| crystal | space group | system | method | remark | top zone-centre optical mode [1/cm] | measured |
|---|---|---|---|---|---|---|
| ordered PbSe0.5Te0.5 | No. 99 | +0.5% uniaxial strain along [001] | DFT (LDA) | without LO-TO splitting | 112 | - |
| zinc-blende indium(III) arsenide | No. 216 | - | PBE+D3(BJ) | without LO-TO splitting | 208 | highest zone-centre phonon 214.8 cm⁻¹ |
| ordered AlAs0.5Sb0.5 | No. 115 | - | MACE-MPA-0 (machine-learned potential) | without LO-TO splitting | 310 | - |
| CaF2-type cobalt disilicide | - | - | DFT (LDA) | without LO-TO splitting | 354 | - |
| HfSSe | No. 156 | +6.75% shear strain between [1-100] and [0001] | rev-vdW-DF2 | without LO-TO splitting | 302 | - |
| silicon-II | - | +2.4% uniaxial strain along [110], other dimensions held | PET-OMAD-S (machine-learned potential) | without LO-TO splitting | 320 | unstrained Si (Fd-3m): highest zone-centre phonon 520 cm⁻¹ (Raman scattering) |
| YGa5 | No. 191 | - | MACE-MPA-0 (machine-learned potential) | without LO-TO splitting | 200 | - |
| GdPtBi | No. 131 | - | SevenNet-0 (machine-learned potential) | without LO-TO splitting | 135 | GdPtBi (F-43m): highest zone-centre phonon 140 cm⁻¹ (single crystal, infrared reflectivity) |
| MoSnSi | No. 153 | -1% biaxial strain in the (0001) plane | MACE-MPA-0 (machine-learned potential) | without LO-TO splitting | 256 | - |
| K3Cl2Br | P-3m1 | -2% biaxial strain in the (0001) plane | CHGNet 0.3.0 (machine-learned potential) | without LO-TO splitting | 120 | - |
| Ge2Sc2Te5 | No. 8 | - | SevenNet-0 (machine-learned potential) | without LO-TO splitting | 179 | - |
| TiAu | No. 221 | on the lattice of TiZn | DFT-PBE | without LO-TO splitting | 186 | - |